compound  space group  case  method  calculated electronic band gap [eV]  observed
Bi2CuAgO4  P-6m2  on the lattice of Y2CuAgO4  evGW0@r2SCAN  0.97  -
InAlAs2  #156  (11-20) biaxial strain, ε = -1%  PBEsol  0.58  -
C12O12Ru4S4  #217  at 1.5 GPa  HSE06  3.51  -
LiAuH2S2  #6  at 12 GPa  HSE06  1.60  -
VCo6Ge  #123  (001) biaxial strain, ε = -0.5%  PBEsol+DMFT  0.00  -
AlAsO4  #20  (001) biaxial strain, ε = -1%  HSE06  6.22  -
Ga5P3As2  C2  +2.25% shear strain between [010] and [001]  PBEsol  1.09  unstrained GaAs0.4P0.6 (alloy, F-43m): band gap = 2.1 eV (300 K)
NaAuH2S2  #6  lattice fixed to that of NaAgH2S2  PBE0  2.68  -
fluorite-type PtSn2  #225  (111) biaxial strain, ε = -1.5%  HISS+SOC  0.00  -
Cu2GeTe3  #44  [001] axis strained uniaxially by -0.5%  HSE06  0.00  -
Li4Ba2SrCaBi4  #12  -  DD-RSH-CAM  0.76  -
MoPdNi2Ge2  #99  +5.4% [110]/[001] shear strain  HSE06  0.00  -
NiPt  #10  [001] axis strained uniaxially by +1%  HSE06  0.00  unstrained Pt0.5Ni0.5 (alloy, disordered fcc, Fm-3m): band gap = 0 eV (a metal, no gap)
BaSrGa2H10  #44  -  PBEsol  2.52  -
Hf7Mo  #123  -  r²SCAN  0.00  -
LiAg2  Fd-3m  -  HSE03  0.00  -
Mg6Te5Se  #12  +2.4% [001]/[010] shear strain  M05  1.93  -
MgAl2O4  #160  [11-20] axis strained uniaxially by -1.2%  r²SCAN  5.65  -
MgCu2SnTe4  I-42m  -  HSE06  0.99  -
W2V2STe7  #156  (0001) biaxial strain, ε = +2%  LAK  0.00  -
CoN  Fm-3m  -  PBEsol+DMFT  0.00  -
MnPd4Ag  P-1  on the lattice of MnPd4Cu  r²SCAN  0.00  -
S  #15  +4.5% [010]/[001] shear strain  DD-RSH-CAM  3.35  unstrained S (Fddd): band gap = 2.6 eV (300 K)
LaYO3  #148  (11-20) biaxial strain, ε = +1.5%  HSE06  5.52  -